## CuZn2AlSe4 (copper zinc aluminum selenide) (I-42m, #121)
PET-OMat-S (machine-learned potential) results
V/N: 22.9 Å³/atom

## Mg7ZnO8 (Cmmm), -2.25% uniaxial strain along [100]
DFT-LDA results
V/N: 8.9 Å³/atom

## wurtzite BP (P63mc, #186)
DFT (PBEsol) results
V/N: 11.5 Å³/atom
lab value: BP (F-43m): volume 11.77 Å³/atom (diffraction)

## cinnabar (HgS)
PET-MAD-S 1.6 (machine-learned potential) results
V/N: 25.0 Å³/atom
lab value: volume 23.55 Å³/atom (diffraction)